First-principles data

r2SCAN+rVV10 predicts that the Pd₃MgO₇ (0001) surface in No. 148 has an ionization potential (IP) of 7.86 eV.
r2SCAN+rVV10 gives the (110) surface of Zn3TeS2 in Cmc21 an ionization potential (IP) of 6.09 eV.
r2SCAN+U predicts that the Mo₇La₇O₃₀ (112̄0) surface in No. 148 has an ionization potential (IP) of 5.10 eV.
r²SCAN predicts that the Al₆TeO₁₂ (1 0 1) surface in No. 2 has an ionization potential (IP) of 8.36 eV.
r²SCAN predicts that the orthorhombic bismuth orthotantalate (0 1 0) surface has an ionization potential (IP) of 5.59 eV.
r²SCAN predicts that the marcasite lithium superoxide (1 0 1) surface has an ionization potential (IP) of 4.56 eV.
r2SCAN+rVV10 gives the (110) surface of zinc-blende GaP in F-43m an ionization potential (IP) of 5.55 eV. Experimentally, the (110) surface of GaP (F-43m) has an ionisation energy of 6.01 eV ((110) face).
r2SCAN+rVV10 predicts that the (0 1 0) surface plane of stibioclaudetite (SbAsO₃) has an ionization potential (IP) of 6.07 eV.
r²SCAN predicts that the (01-12) surface of Co3Ga3O8 in R-3m has an ionization potential (IP) of 5.40 eV.
r²SCAN gives the BeGeAs₂ (0 1 0) surface in No. 26 an ionization potential (IP) of 5.10 eV.
r²SCAN predicts that the (001) surface of BaMgPt2O6 in C2221 has an ionization potential (IP) of 2.23 eV.
r²SCAN gives the Si₃C₂N₆ (112̄3) surface in No. 167 an ionization potential (IP) of 6.50 eV.
r²SCAN predicts that the MgAs₄ (1 0 3) surface in No. 92 has an ionization potential (IP) of 5.07 eV.
r²SCAN gives the CuAsSe (1 0 0) surface in No. 62 an ionization potential (IP) of 4.46 eV.
r2SCAN+rVV10 predicts that the PbSe₄ (0 0 1) surface in No. 19 has an ionization potential (IP) of 5.22 eV.
r²SCAN predicts that the MoSn₄O₁₁ (1 0 0) surface in No. 2 has an ionization potential (IP) of 7.81 eV.